{"compound": "MoNi4", "space_group": "I4/m, #87", "system": "(001)-plane biaxial strain: +1.5%", "method": "DFT-PBE", "calculated E_gap [eV]": 0.00, "experiment": "unstrained MoNi4 (I4/m): band gap = 0 eV (metallic, no gap)"}
{"compound": "Zr2CN", "space_group": "R-3m, #166", "system": "(0001)-plane biaxial strain: -0.5%", "method": "DFT-PBEsol", "DOS within ~0.2 eV of EF [states/eV per atom]": 0.253, "mean carrier speed at the Fermi energy [10⁵ m/s]": 8.161, "strain energy Es [meV per atom]": 1.032, "average in-plane stress (σxx + σyy)/2 (tensile > 0) [GPa]": -2.646}
{"compound": "Zn6S3SeTe2", "space_group": "P3m1", "system": "+1.6% biaxial strain in the (0001) plane", "method": "HSE06@PBE", "calculated E_gap [eV]": 1.30}
{"compound": "CuSnF6", "space_group": "R-3, #148", "method": "DFT-PBEsol", "net magnetization [Bohr magnetons per atom]": 0.12}
{"compound": "InFeNAs", "space_group": "P3m1, #156", "method": "DFT (LDA)", "remark": "doubtful", "mean carrier speed at the Fermi energy [10⁵ m/s]": 5.649}
{"compound": "hexagonal InGaO3", "space_group": "P63/mmc", "method": "r2SCAN+rVV10", "mh* (harmonic average over directions) [m_e]": 1.601}
{"compound": "Mg2GeSiO6", "space_group": "R3, #146", "system": "(0001) in-plane biaxial strain of +1%, no out-of-plane cell relaxation", "method": "DFT-PBEsol", "average nearest-neighbour interatomic distance [Å]": 1.871, "shortest Si–neighbor distance in the first coordination shell [Å]": 1.795, "distance from Si to its farthest first-shell neighbor [Å]": 1.859}
{"compound": "Sn5S2Se3", "space_group": "R-3m, #166", "system": "constrained to the Ge5S2Se3 lattice", "method": "r2SCAN+rVV10", "calculated E_gap [eV]": 0.00}
{"compound": "trigonal Te", "space_group": "P3221", "system": "+3.6% uniaxial strain along [0001], other dimensions held", "method": "SevenNet-l3i5+D3(BJ) (machine-learned potential)", "remark": "doubtful: it relaxed to a cell whose proportions differ from the given one's by over 8%", "lowest optical phonon frequency at Γ (imaginary shown as negative) [cm⁻¹]": 14.14}
{"compound": "ZrPtSb2Br2", "space_group": "Pm, #6", "method": "rVV10", "formation energy from the elements [eV atom⁻¹]": -0.63}
{"compound": "BaPbSn2O6", "space_group": "P4/mmm, #123", "system": "-0.8% axial strain in the [110] direction", "method": "DFT-r2SCAN", "average strain perpendicular to the loading direction [%]": 0.205}
{"compound": "SrCaSn2O6", "space_group": "I-42m, #121", "method": "DFT-PBEsol", "remark": "doubtful: it includes the strain energy of another functional's geometry", "formation energy from the elements [eV atom⁻¹]": -2.32}
{"compound": "Li8VO6", "space_group": "R-3", "system": "+2.25% biaxial strain in the (0001) plane, other dimensions held", "method": "DFT-PBE", "remark": "doubtful", "spin polarization near the Fermi level [%]": 99.69}
{"compound": "PbTi2SnO6", "space_group": "P4/mmm", "method": "MACE-MPA-0 (machine-learned potential)", "second-order elastic constant C44 [GPa]": 87.91, "Voigt-Reuss-Hill Poisson ratio ν_VRH": 0.295, "longitudinal sound velocity vl (polycrystalline) [km s⁻¹]": 6.545, "polycrystalline transverse sound velocity [km s⁻¹]": 3.531, "Debye temperature from elastic constants [K]": 506.6}
{"compound": "TaRuIrCo", "space_group": "Pmmm, #47", "method": "RPBE", "DOS within ~0.2 eV of EF [states/eV per atom]": 0.895, "mean carrier speed at the Fermi energy [10⁵ m/s]": 3.701}
{"compound": "HfZrO4", "space_group": "P-4m2", "system": "+0.8% uniaxial strain along [001]", "method": "DFT-PBEsol", "remark": "without LO-TO splitting", "top zone-centre optical mode [cm⁻¹]": 658}